Calculated properties

Ta3C2N in P63/mmc, #194, compare: mixture
functional: DFT (PBE)
PBE band gap: 0.00 eV

LiBa2AlSi2 in Pmm2, #25
functional: r2SCAN meta-GGA
total magnetic moment per atom: 0.0 μB/atom

La2AgAl3 in P6/mmm
functional: r2SCAN meta-GGA
bulk modulus B0: 62 GPa

europium(II) metaborate (EuB2O4) in Aea2, #41
functional: r2SCAN meta-GGA
volume: 12 A^3/atom
lab value: EuB2O4 (Pbcn): volume 12.34 Å³/atom (diffraction)

LiAgPdI6 in C2, #5
functional: r2SCAN+rVV10
total magnetic moment per atom: 0.0 μB/atom

Li3Al3Te2O12 in R3, #146
functional: r2SCAN meta-GGA
enthalpy of formation: -2.2 eV/atom

Sr2Ni5O10Br2 in P-1
functional: r2SCAN+rVV10
volume: 16 A^3/atom

Sr2CuF6 in Cmce, #64
functional: r2SCAN+rVV10
mass density: 4.43 g/cm3
E_compound − E_competing phases: 3 meV/atom
atomization energy per atom: 4.96 eV/atom
lab value: Sr2CuF6 (P-4b2): density 4.36 g/cm³ (X-ray density, X-ray powder diffraction)

NaGd3N2F4 in C2/m
functional: DFT (PBE)
highest magnetic moment on any atom: 6.80 Bohr magnetons
magnetization: 0.00 T
energy of the lowest non-ferromagnetic order relative to the ferromagnetic state: -4.8 meV per magnetic atom

AlCrO2(OH)2 in Pc, #7
functional: DFT (PBE)
enthalpy of formation: -1.9 eV/atom

Zr2MnH6 in I4/mmm
functional: r2SCAN meta-GGA
enthalpy of formation: -0.4 eV/atom

YRhTe in Pnma, #62
functional: r2SCAN meta-GGA
shear modulus: 36 GPa
Young's modulus (Y): 97 GPa

Bi2ThSbO4F5 in P21/m, #11
functional: HSE06 hybrid DFT
calculated lowest direct bandgap: 4.28 eV
calculated band-gap energy (incl. SOC): 3.75 eV

ZrI2 in C2/m
functional: r2SCAN+D3
volume: 32 A^3/atom
lab value: ZrI2 (P21/m): volume 31.61 Å³/atom (diffraction)

UCu2Sn in P63/mmc, #194
functional: DFT (PBE)
volume: 19 A^3/atom

Ni2PdO3 in P-3m1, #164
functional: r2SCAN+U
highest magnetic moment on any atom: 1.63 Bohr magnetons
magnetization: 0.00 T

LaHf3Zn9 in P6mm
functional: a learned potential, which relaxed it where DFT didn't
average atomic volume at the MLIP-relaxed geometry: 17.56 A^3/atom
E_form (relaxed and evaluated with an ML potential): -0.205 eV/atom
distance to the convex hull for the structure optimised solely with a machine-learnt potential: 70 meV/atom

BaIr2B2 in I4/mmm, #139
functional: r2SCAN meta-GGA
bulk modulus B0: 109 GPa

Cs3Sb7 in R3c
functional: HSE06 hybrid DFT
calculated lowest direct bandgap: 1.87 eV

Be2AlNbN4 in I-4
functional: a learned potential, on a structure that the potential relaxed and DFT didn't
V_MLIP (MLIP-relaxed geometry, not DFT-relaxed): 9.78 A^3/atom
MLIP formation energy (MLIP-relaxed structure, no DFT relaxation): -1.084 eV/atom
MLP-predicted formation energy with respect to competing phases for a structure relaxed by the MLP only, without DFT: 164 meV/atom

Tl3Mo2Cl9 in R3m, #160
functional: r2SCAN+rVV10
highest magnetic moment on any atom: 1.65 Bohr magnetons
magnetization: 0.00 T

YMn2GeC in Cmcm
functional: r2SCAN meta-GGA
total magnetic moment per atom: 0.0 μB/atom

α-tellurium dioxide in P41212, #92
functional: diffusion Monte Carlo on cohesion (with LDA's fixed nodes, against r2SCAN+rVV10)
ΔE_coh (DMC − DFT): -0.37 eV/atom

BeNiO3 in P63/mmc, #194, non-spin-polarized
functional: r2SCAN meta-GGA
volume: 11 A^3/atom